DFT results

| formula | symmetry | functional | result | observed |
|---|---|---|---|---|
| YAsS | P4/nmm, #129 | PBE | V/N 21 Å3/atom | - |
| Mn(CN)2 | P-43m, #215 | HSE06 | calculated minimum direct band gap 5.14 eV | - |
| CaTiO3 | R-3, #148 | HSE06 | calculated minimum direct band gap 5.48 eV; ρ 3.74 g/cm^3; formation energy ΔEcp relative to the most competing phases 34 meV per atom | CaTiO3 (orthorhombic perovskite, Pnma): smallest direct gap = 3.5 eV (Gamma-Gamma, approximate); CaTiO3 (orthorhombic, Pnma): density = 4.1 g/cm³ |
| AgTaCl7 | P-1, #2 | r²SCAN | ρ 3.60 g/cm^3; formation energy ΔEcp relative to the most competing phases 25 meV per atom; cohesive energy 3.43 eV per atom | - |
| FeAl2VO6 | R3, #146 | r²SCAN | heat of formation -2.7 eV per atom | - |
| Au4Al | P4/m | r²SCAN | ρ 14.93 g/cm^3; formation energy ΔEcp relative to the most competing phases 57 meV per atom; cohesive energy 3.61 eV per atom; D(EF) 0.25 per eV per atom | Au4Al (cubic): density = 16.38 g/cm³ (X-ray density from lattice constant) |
| KVCl3 | P6_3/mmc, #194 | r2SCAN+U+rVV10 | calculated minimum direct band gap 3.34 eV | - |
| ReP2H8I6 | Fm-3m, #225 | r2SCAN+rVV10 | highest magnetic moment on any atom 2.13 μ_B; magnetisation μ0M 0.00 T; energy by which FM order is favored over the best competing order -11 meV per magnetic atom | - |
| GeF3 | Fm-3m, #225 | HSE06 | heat of formation -2.3 eV per atom | - |
| Ba3Cr4Mn2As6 | I4/mmm, #139 | PBE | magnetic moment per atom 0.0 Bohr magnetons per atom | - |
| KSbS2 | C2/c, #15 | HSE06 | calculated minimum direct band gap 2.33 eV | band gap = 1.67 eV (polycrystal, 300 K, database entry flagged as not calculated) |
| Re7CoN2 | P-6m2 | r²SCAN | ρ 18.52 g/cm^3; formation energy ΔEcp relative to the most competing phases 40 meV per atom; cohesive energy 6.75 eV per atom; D(EF) 0.36 per eV per atom | - |